First-principles data

1. L12 zirconium trialuminide (space group Pm$\bar{3}$m): DFT-PBE density of states within about 0.2 eV of the Fermi energy 0.457 states/eV per atom, ⟨v$_F$⟩ 7.057 10⁵ m/s, arithmetic mean of the Voigt and Reuss shear moduli 65.85 GPa, Hill Young's modulus E$_H$ 162.9 GPa, single-crystal elastic constant C11 178.1 GPa, single-crystal elastic constant C12 65.57 GPa [measured: ZrAl3 (tetragonal, I4/mmm): Young's modulus = 196 GPa]
2. MgI2 (space group R-3m), -2.4% biaxial strain in the (0001) plane, other dimensions held: HSE06@PBE calculated minimum vertical band gap 4.582 eV
3. InGaO$_3$ (space group Cm), under uniaxial strain of +2% in the [001] direction: PBE0@PBE calculated bandgap energy 3.41 eV [measured: unstrained InGaO3 (β-Ga2O3 type, C2/m): band gap = 3.3 eV (approximate)]
4. NbWS$_3$Se (space group P3m1): DFT (LDA) (remark: doubtful: it includes the strain energy of another functional's geometry) formation enthalpy -1.02 eV atom⁻¹
5. TiWCo$_6$ (space group P4/mmm), (001) in-plane biaxial strain of +1.5%: DFT-PBE mean atomic volume 11.6 Å3/atom
6. ordered W$_{0.75}$Mo$_{0.25}$Se$_{0.75}$Te$_{1.25}$ (space group Pm): r2SCAN+D3(BJ) mean atomic volume 24.2 Å3/atom
7. ordered HgS$_{0.5}$Te$_{0.5}$ (space group P3m1), +1% biaxial strain in (0001), no Poisson relaxation: Stillinger-Weber (force field) min. optical phonon freq. at Γ (imag. as negative) 45.14 1/cm
8. Ti3IrSi4 (space group Pm): PET-OMat-S (machine-learned potential) (remark: without LO-TO splitting) highest optical phonon frequency at Γ 429 1/cm
9. MgCd2P2 (space group P-3m1), at 6 GPa: DFT-PBEsol lattice parameter a 4.064 Å, length of lattice vector c 6.523 Å, mass density 5.536 g/cm^3, mean distance to the closest neighbouring atom 2.589 Å, avg. NN distance at the Mg site (6 neighbors) 2.719 Å
10. germanium carbide (space group P6$_3$/mmc), P = 2 GPa: r2SCAN+D3(BJ) calculated minimum vertical band gap 0.505 eV
11. MoReSe$_4$, freestanding sheet, biaxial in-plane strain ε = -1.5%: PW91 electron work function 4.29 eV
12. ordered W$_{0.5}$Mo$_{0.5}$Te$_2$ (space group Cm): HSE06@PBE calculated minimum vertical band gap 1.388 eV
13. AlB2-type scandium diboride, under uniaxial strain of -1.5% in the [1$\bar{1}$00] direction: DFT-PBEsol mean transverse strain ε$_{trans}$ 0.194 %
14. NbMoRu$_6$ (space group P4/mmm): PET-OMat-S (machine-learned potential) (remark: without LO-TO splitting) highest optical phonon frequency at Γ 195 1/cm
15. MnVO4 (space group Cmmm): DFT-PBEsol density of states within about 0.2 eV of the Fermi energy 0.482 states/eV per atom, spin polarization around the Fermi energy -36.15 %, maximum spin magnetic moment on a single atom 2.357 μ_B
16. ordered Sn$_{0.125}$Si$_{0.875}$ (space group P$\bar{4}$m2): DFT-PBEsol mass density 3.024 g/cm^3, mean distance to the closest neighbouring atom 2.392 Å, lattice parameter a 3.934 Å, length of lattice vector c 11.19 Å, avg. NN distance at the Sn site (4 neighbors) 2.539 Å
17. VNbCN (space group P3m1): PET-OMat-S (machine-learned potential) formation enthalpy -0.71 eV atom⁻¹
18. Mn$_6$PbGe (space group P$\bar{6}$m2): SevenNet-0 (machine-learned potential) (remark: without LO-TO splitting) highest optical phonon frequency at Γ 260 1/cm
19. thortveitite-type manganese pyrovanadate, under uniaxial strain of +2.4% in the [010] direction: SCAN total magnetic moment per atom 0.91 μB per atom
20. PbBi$_2$Sb$_2$Te$_7$ (space group P3m1): GLLB-SC effective mass of electrons 0.14 mₑ
21. WMo3O12, sheet, +2% biaxial strain in its plane: HSE06@PBE (remark: doubtful) E$_{vac}$ − E$_{CBM}$ 6.37 eV
22. ScYN2 (space group I41/amd): MACE-MPA-0 (machine-learned potential) arithmetic mean of the Voigt and Reuss shear moduli 129.3 GPa, Hill Young's modulus E$_H$ 315.2 GPa, single-crystal elastic constant C11 362.4 GPa, single-crystal elastic constant C12 96.85 GPa, single-crystal elastic constant C13 98.24 GPa, single-crystal elastic constant C33 373.0 GPa
23. ZrSnS$_2$Se$_2$ (space group C2), under uniaxial strain of -1.5% in the [010] direction: DFT (r2SCAN) calculated minimum vertical band gap 1.379 eV
24. ordered Si$_2$Ge$_{0.5}$Sn$_{0.5}$C (space group Pm), (100) in-plane biaxial strain of +3%: DFT-PBEsol mean atomic volume 16.7 Å3/atom
25. ordered CdSn$_{0.5}$Ge$_{0.5}$As$_2$ (space group I$\bar{4}$): DFT (r2SCAN) mass density 5.534 g/cm^3, mean distance to the closest neighbouring atom 2.523 Å, lattice parameter a 6.063 Å, length of lattice vector c 11.68 Å, avg. NN distance at the Sn site (4 neighbors) 2.623 Å
26. cubic rubidium niobate: SevenNet-l3i5 (machine-learned potential) mean atomic volume 13.8 Å3/atom [measured: RbNbO3 (P-1): volume = 17.24 Å³/atom (diffraction)]
27. ordered Si$_{0.5}$Ge$_{0.5}$ (space group P$\bar{6}$m2): DFT (LDA) single-crystal elastic constant C33 194.8 GPa, single-crystal elastic constant C44 44.32 GPa, Voigt-Reuss-Hill Poisson ratio ν$_{VRH}$ 0.225, H$_V$ (empirical estimate) 8.598 GPa, longitudinal sound velocity v$_l$ (polycrystalline) 6.361 km/s, v$_t$ (polycrystal) 3.788 km/s
28. MgZnO2 (space group R-3m), -1% biaxial strain in the (0001) plane: DFT-PBE min. optical phonon freq. at Γ (imag. as negative) 156.2 1/cm, orientationally averaged electronic relative permittivity ε$_r$,∞ 4.029, n$_{avg}$ (long-wavelength limit, mean over directions) 2.007, n$_e$ − n$_o$ -0.007
29. SrGeTeS$_6$ (space group P312): DFT-PBE mean atomic volume 25.5 Å3/atom
30. cesium lead bromide (space group Amm2): DFT-PBE relative energy vs. the Pm$\bar{3}$m polymorph -15.79 meV per atom
31. ordered HfNiGe$_{0.5}$Si$_{1.5}$ (space group Pm), under uniaxial strain of +2% in the [100] direction: DFT-PBE longest Si–neighbour distance in the first coordination sphere 2.362 Å, mean transverse strain ε$_{trans}$ -0.820 %
32. Fe$_2$PCl, freestanding sheet, uniaxial strain of +0.5% parallel to the shortest primitive vector: DFT-PBE total magnetic moment per atom 1.29 μB per atom